First-principles data

At the MACE-MPA-0 (machine-learned potential) level, SnS$_2$ (tin(IV) sulfide) (Fd$\bar{3}$m) shows a volume of 23.8 Å³/atom.
According to PBE, nitratine (NaNO3) (R-3c) has a volume of 13.1 Å³/atom. Experiment gives it a volume of 12.48 Å³/atom (293 K, diffraction).
At the PBE+D3(BJ) level, LaAgSeTe (R3m) (remark: doubtful: the cell's symmetry or starting geometry may have kept it from a lower structure) shows a volume of 27.5 Å³/atom.
According to PET-OMAD-S (machine-learned potential), Cd$_3$SnTe$_4$ (I4/mmm) has a volume of 27.8 Å³/atom.
According to MACE-MPA-0+D3(BJ) (machine-learned potential), antiferrodistortive strontium titanium oxide (ε$_{biax}$ = -2% in the (001) plane) has a volume of 11.7 Å³/atom. When unstrained SrTiO3 (I4/mcm) is measured, the volume is 11.84 Å³/atom (diffraction).
At the MACE-MPA-0 (machine-learned potential) level, Lu$_2$TaNbO$_8$ (P2) (ε$_{biax}$ = +1.2% in the (010) plane) shows a volume of 12.2 Å³/atom.
At the CHGNet 0.3.0 (machine-learned potential) level, Ag$_2$CuSn (Pmn2$_1$) (under an applied pressure of 12 GPa) shows a volume of 16.2 Å³/atom.
According to LAK, YGa$_2$ (P6/mmm) ([0001] axis strained uniaxially by -3%) has a volume of 21.1 Å³/atom. In the lab, unstrained YGa2 (P6/mmm) shows a volume of 21.10 Å³/atom (diffraction).
At the r²SCAN level, beta-Zr$_2$N$_2$S shows a volume of 14.6 Å³/atom. When Zr2N2S (P63/mmc) is measured, the volume is 14.47 Å³/atom (diffraction).
According to PET-OMat-S (machine-learned potential), CoV$_2$S$_2$Se$_2$ (Cm) (ε$_{biax}$ = +1% in the (001) plane) has a volume of 15.9 Å³/atom.
At the PBE level, AlSn2VO8 (I-4) shows a volume of 10.7 Å³/atom.
According to PET-OMat-S (machine-learned potential), Ru$_5$Cu$_2$Al$_3$ (P2/m) has a volume of 13.3 Å³/atom.
According to Stillinger-Weber (force field), CdZn4Se5 (I-4m2) (-3% biaxial strain in the (100) plane) has a volume of 22.8 Å³/atom.
At the PBE level, VN (vanadium mononitride) (P6$_3$/mmc) shows a volume of 8.7 Å³/atom. In experiments on VN (Fm-3m), the volume is 8.79 Å³/atom (diffraction).
According to PBE, Cd$_2$LaTaN$_4$ (I$\bar{4}$m2) (under an applied pressure of 3 GPa) has a volume of 14.2 Å³/atom.
According to WC, NiAgCu2 (R-3m) has a volume of 12.5 Å³/atom.
According to PBE, NbZr$_2$CN$_2$ (I4mm) has a volume of 12.0 Å³/atom.
According to r²SCAN, B1 hafnium mononitride (under an applied pressure of 10 GPa) has a volume of 11.3 Å³/atom. Experimentally, HfN (Fm-3m) at ambient pressure has a volume of 11.53 Å³/atom (diffraction).
At the PBE+U level, CaMn$_2$As$_2$O$_8$ (R$\bar{3}$) shows a volume of 12.1 Å³/atom.
At the PBEsol level, K2MoCl6 (Fm-3m) shows a volume of 25.6 Å³/atom. When K2MoCl6 (Fm-3m) is measured, the volume is 26.55 Å³/atom (diffraction).
At the PBE level, Ti$_2$SnO (Cmmm) shows a volume of 16.2 Å³/atom.
At the PBE level, Ba$_2$SbTaO$_6$ (P4/mmm) shows a volume of 15.6 Å³/atom.
At the r²SCAN+SOC level, MgTe (magnesium telluride) (Fm$\bar{3}$m) (under an applied pressure of 3 GPa) shows a volume of 25.0 Å³/atom. As measured, MgTe (P63mc) at ambient pressure has a volume of 32.42 Å³/atom (diffraction).
According to PET-MAD-S 1.6 (machine-learned potential), CsScBr$_2$Cl (P4/mmm) (ε$_{biax}$ = +0.75% in the (110) plane) has a volume of 30.6 Å³/atom.